Simulation summary

* Na2MgSn in P63/mmc, +2% uniaxial strain along [0001]: DFT (PBE) computed Eg 0.00 eV
* cubic SrTiO₃: PBE+U computed Eg 2.35 eV; vs experiment: band gap = 3.2 eV (powder, photoelectrochemical photocurrent spectrum)
* monoclinic MoWTe₄ in C2/m, #12, +1.2% uniaxial strain parallel to [010]: DFT-LDA computed Eg 0.72 eV
* trigonal TiMoC in P3m1, #156, under uniaxial strain of +1% in the [0001] direction, other dimensions fixed: DFT (PBEsol) computed Eg 0.00 eV